Computed values

Experimentally, RuAsP (phase not stated) has an optical gap of 0.8 eV (298 K, approximate, sintered powder, diffuse reflectance). With hybrid DFT (HSE06), we obtain for RuAsP [#10] a computed bandgap of 0.7 eV.
With DFT-PBE, we obtain for ZnNiLi4Si2 [#115] a computed bandgap of 0.0 eV.
Calculations on K2SiP2 [#72] with HSE06 with spin-orbit coupling yield a computed bandgap of 2.0 eV.
With DFT-PBEsol, we obtain for Au2BaH2 [#160] a computed bandgap of 0.0 eV.
Calculations on RbN4Cl [#115] with r2SCAN+rVV10 yield a computed bandgap of 3.9 eV.
With DD-RSH-CAM with spin-orbit coupling, we obtain for Mg2ThC2 [#164] a computed bandgap of 1.2 eV.
Experimentally, In2ZnTe4 (I-4) has a band gap of 1.4 eV (indirect, photoconductivity). Calculations on defect chalcopyrite In2ZnTe4 with hybrid DFT (HSE06) yield a computed bandgap of 1.7 eV.
With hybrid DFT (HSE06), we obtain for half-Heusler HfRhSb [F-43m] a computed bandgap of 1.5 eV.
With hybrid DFT (HSE06), we obtain for CsCuCdI6 [P2] a computed bandgap of 1.8 eV.
In the lab, CsGeI3 (R3m) shows a band gap of 1.6 eV. Calculations on CsGeI3 [R3m] with GW (G₀W₀@r2SCAN) yield a computed bandgap of 1.4 eV.
In experiments on NbBaO2N (alloy, Pm-3m), the band gap is 1.8 eV (optical absorption edge). Calculations on NbBaO2N [#26] with DFT (r2SCAN) yield a computed bandgap of 2.0 eV.
With hybrid DFT (HSE06), we obtain for PdSrCl6 [#216] a computed bandgap of 1.9 eV.
As measured, BiPO4 (P21/m) has a band gap of 4.54 eV (powder, diffuse reflectance). With G0W0 with spin-orbit coupling, we obtain for BiPO4 [P21/m] a computed bandgap of 5.5 eV.
Calculations on olivine-type SnMg2Se4 (start: r²SCAN) with GW (G₀W₀@r2SCAN) yield a computed bandgap of 2.9 eV.
Calculations on GaTeF [#58] with hybrid DFT (HSE06) yield a computed bandgap of 2.9 eV.
With hybrid DFT (HSE06), we obtain for TlCs2AsI6 [#148] a computed bandgap of 1.1 eV.